DFT results

At the HSE06 level, Ta8NiB6 (space group C2/m) (far pair) shows an electronic density of states near the Fermi level (within about 0.4 eV) of 0.314 states/eV per atom. According to r²SCAN, the CoFe2Mn (11-20) surface (space group P-6m2, hexagonal) (6.1 Å thick film) has a magnetic moment per atom of 2.93 Bohr magnetons per atom. According to HSE06@PBE, the α-quartz O2Si (0001) surface (space group P3221, trigonal) (7.3 Å thick film) has a calculated minimum direct band gap of 5.684 eV. Measurements on bulk O2Si (P42/mnm) find an optical gap of 8.75 eV (single crystal, 290 K, optical absorption threshold). At the mBEEF level, the Li2O (311) surface (space group Fm-3m, cubic) (18.0 Å thick film) (remark: doubtful: it includes the strain energy of another functional's geometry) shows a surface energy of 1.53 J/m2. According to r²SCAN, the (100) surface of Mg3ZnGa4 (space group Immm) (7.5 Å film) (remark: doubtful) has an electronic density of states near the Fermi level (within about 0.2 eV) of 0.348 states/eV per atom. According to rev-vdW-DF2, the (11-20) surface of Mg6Pd2Zn (space group P-3m1) (9.2 Å film) has an electron work function of 3.91 eV. At the r²SCAN level, C substituting for O in NiO (space group Fm-3m) (1 in 16) (remark: not the ground state) shows a lattice parameter a of 4.172 Å, an average of the 6 shortest interatomic distances from the doping site of 2.004 Å and a ΔV/V (per-atom volumes) of -1.173 %. According to r²SCAN, the (110) surface of Rb2TeO2F4 (space group C2/m) (20.7 Å film) has an electron affinity of 2.07 eV.